low quartz (SiO₂) by r²SCAN -> V/N 13 Å³/atom; vs observed: volume = 12.56 Å³/atom (diffraction)
NaPt₃P (No. 129) by GGA-PBEsol -> V/N 17 Å³/atom
Fe3Sb (Pmmn) by r²SCAN -> V/N 17 Å³/atom
K₄AgAu (No. 97) by GGA-PBEsol -> V/N 37 Å³/atom
Ba₇HfTi₆O₂₁ (No. 146) by r²SCAN -> V/N 13 Å³/atom
InN (No. 62) by r²SCAN -> V/N 16 Å³/atom; vs observed: InN (P63mc): volume = 15.39 Å³/atom (diffraction)
RbCdCl₃ (No. 62) by r2SCAN+rVV10 -> V/N 27 Å³/atom; vs observed: volume = 26.90 Å³/atom (diffraction)
Zn₂GeCl₃F₃ (No. 33) by HSE -> V/N 25 Å³/atom